Simulation summary

KPtGe2As (I4mm); r2SCAN+rVV10; magnetization M: 0.0 μ_B/atom
MnGaGe (P4/nmm); DFT-r2SCAN; largest atom-resolved magnetic moment: 3.42 μB; spontaneous magnetization: 0.00 T; abs((N_↑ − N_↓)/(N_↑ + N_↓)) at E_F: 0.0 %; FM stabilisation energy against the most favourable competing order: -18 meV per magnetic atom; vs experiment: ordered moment 1.66 μB (Cu2Sb type, for Mn, M(I) site), saturation magnetisation 0.417 T (293 K)
K2BiF5 (Cmcm); DD-r2SCANH with spin-orbit coupling; calculated bandgap energy: 8.2 eV
Na2SbF5 (P1); DD-r2SCANH with spin-orbit coupling; calculated bandgap energy: 8.2 eV
layered LiCrO2; DFT-r2SCAN; largest atom-resolved magnetic moment: 2.37 μB; spontaneous magnetization: 0.00 T; FM stabilisation energy against the most favourable competing order: -66 meV per magnetic atom; vs experiment: ordered moment 2.68 μB (for Cr, give or take 0.13)
YAuTe (F-43m); r2SCAN+rVV10; cell volume per atom: 29 Å³/atom
HfGeS4 (C2/m); DFT-HSE06; calculated min. direct gap: 2.08 eV
GaAlSb2 (P-4m2); DFT-HSE06; calculated bandgap energy: 1.1 eV